{"compound": "CaHgSnSe3", "space_group": "P-6", "method": "HSE06", "calculated min. direct gap [eV]": 1.516}
{"compound": "MgSnN2", "space_group": "P3m1", "system": "in the MgGeN2 lattice", "method": "PBEsol", "calculated min. direct gap [eV]": 0.271, "experiment": "unstrained MgSnN2 (alloy, Fm-3m): band gap = 2.3 eV"}
{"compound": "Sc2GeSiO7", "space_group": "Cm", "system": "+1.6% biaxial strain in the (010) plane", "method": "r²SCAN+rVV10", "calculated min. direct gap [eV]": 5.063}
{"compound": "Al3B5N8", "space_group": "Imm2", "method": "r²SCAN", "calculated min. direct gap [eV]": 2.051}
{"compound": "MgZn3O4", "space_group": "P-43m", "system": "[001] axis strained uniaxially by -1.5%", "method": "HSE06", "calculated min. direct gap [eV]": 2.900, "experiment": "Mg0.25Zn0.75O (alloy, wurtzite, P63mc): band gap = 3.8 eV (film, 300 K, optical absorption)"}
{"compound": "Cu2GaScO4", "space_group": "P-3m1", "method": "PBEsol", "calculated min. direct gap [eV]": 1.532}
{"compound": "K5NaTe3", "space_group": "P-62m", "system": "in the K5NaSe3 lattice", "method": "HSE06@PBE", "calculated min. direct gap [eV]": 2.133}
{"compound": "GeSiN2O", "space_group": "Cm", "system": "under biaxial strain of +2% in the (001) plane", "method": "HSE06@PBE", "calculated min. direct gap [eV]": 4.890}